Simulation summary

| crystal | symmetry | system | functional | remark | result | lab value |
|---|---|---|---|---|---|---|
| Ca3SrNb2O9 | P-3m1 | - | optB86b-vdW | - | conduction-band effective mass 0.70 m0 | - |
| TaOBr3 | Aem2 | - | DFT (r2SCAN) | doubtful | directional harmonic mean hole mass ⟨1/mh*⟩⁻¹ 2.052 m0 | - |
| MoV2N | P4/nmm | - | PET-OMat-S (machine-learned potential) | - | V/N 12 A^3/atom | - |
| L12 CrPt3 | Pm-3m | -3% biaxial strain in the (110) plane | DFT-PBEsol | - | magnetic moment 0.7 μ_B/atom | CrPt3 (Pm-3m): net moment = 0.63 μB/atom (from the magnetisation, on an annealed alloy) |
| SbCl5 | P6_3/mmc | - | HSE06+BSE | - | exciton binding energy (lowest direct state) 1.996 eV; lowest bright exciton energy 1.967 eV | - |
| Mg2PbCl6 | P-31m | +3% biaxial strain in the (0001) plane, other dimensions held | DFT (LDA) | - | conduction-band effective mass 0.86 m0 | - |
| Ca2Zn2S3Se | P3m1 | - | DFT-PBEsol | - | formation enthalpy -1.2 eV/atom | - |
| SmCo2P2 | I4/mmm | - | r2SCAN+SOC | - | computed band gap 0.0 eV | - |
| CuPt4Ni3 | I4/mmm | - | MACE-MPA-0 (machine-learned potential) | - | formation enthalpy -0.1 eV/atom | - |
| YHfPt2 | P4/mmm | - | DFT-PBEsol | - | density of states within about 0.2 eV of the Fermi energy 0.757 states/eV per atom; Fermi velocity averaged over the Fermi surface 4.612 10⁵ m/s; isotropic shear modulus μ (Hill approximation) 39.97 GPa; polycrystalline Young's modulus (Hill) 109.7 GPa; c11 191.1 GPa; c12 119.8 GPa | - |
| Pb4CaO5 | I4/m | - | DFT (LDA) | doubtful: it includes the strain energy of another functional's geometry | formation enthalpy -1.6 eV/atom | - |
| MnRuSi2 | P2_1 | - | PET-OMat-S (machine-learned potential) | without LO-TO splitting | highest Γ-point phonon frequency 446 cm^-1 | - |
| Ti2Fe2Ir2SnAl | P-4m2 | -3% uniaxial strain along [110] | HISS | doubtful: the cells may be in different spin or electronic states, so their differences needn't come from the stated change | V/N 14 A^3/atom | - |
| Ag2GeS3 | Cc | - | hybrid DFT (HSE06) | - | computed smallest direct gap 1.370 eV | Ag2GeS3 (Cmc21): smallest direct gap = 2.13 eV (powder, UV-vis diffuse reflectance) |
| Mn2SnPb3 | Fmm2 | +2.4% biaxial strain in the (001) plane, other dimensions held | rev-vdW-DF2 | - | magnetic moment 1.0 μ_B/atom | - |
| Co3NiAl2 | Cm | - | DFT (r2SCAN) | - | magnetic moment 0.8 μ_B/atom | - |
| β-BaB2O4 | - | +2% uniaxial strain along [0001], other dimensions held | DFT-PBEsol | - | strain-induced change in total energy 0.838 meV atom⁻¹; uniaxial stress σ (positive in tension) 0.956 GPa | - |
| BClBrI | P2_1/m | - | DFT (LDA) | - | conduction-band effective mass 3.64 m0 | - |
| Rb4CdAs2 | R-3m | on the lattice of K4CdAs2 | PET-OMAD-S+D3(BJ) (machine-learned potential) | - | incompressibility 26 GPa | - |
| C8H6BrN3O2 | P-1 | -2.4% biaxial strain in the (001) plane | r2SCAN+rVV10 | doubtful | conduction-band effective mass 3.59 m0 | - |
| Hf3TiS8 | - | sheet, +3% biaxial strain in its plane | DFT-PBEsol | - | strain-induced change in total energy 18.80 meV atom⁻¹; avg. in-plane σ2D (tension > 0) 2.600 N/m | - |
| Al3BAs3Sb | Amm2 | -3% uniaxial strain along [001] | hybrid DFT (HSE06) | - | cell parameter a 3.963 Å; lattice parameter b 7.957 Å; cell length c 10.92 Å; ρ 4.228 g/cm³; average nearest-neighbour interatomic distance 2.292 Å; smallest first-neighbour distance of antimony 2.356 Å | - |
| chalcopyrite AgAlS2 | I-42d | +1% biaxial strain in the (100) plane | PBEsol+D3 | - | V/N 21 A^3/atom | unstrained AgAlS2 (I-42d): volume = 20.80 Å³/atom (diffraction) |
| SrNi2Pb2 | I4/mmm | - | hybrid DFT (HSE06) | - | V/N 23 A^3/atom | - |